DFT results

| compound | space group | case | functional | result | observed |
|---|---|---|---|---|---|
| SrTiO₃ | No. 11 | (010) face, 3.8 Å thick | r²SCAN | ionization energy 5.59 eV | SrTiO3 (cubic perovskite, Pm-3m): ionisation energy 7.5 eV ((001) face, photoelectron spectroscopy) |
| CaYAu2Ga4 | Amm2 | Zr substituting for Ca, 1 in 4 | OFR2 | electronic density of states near the Fermi level (within about 0.4 eV) 0.320 states/eV per atom | - |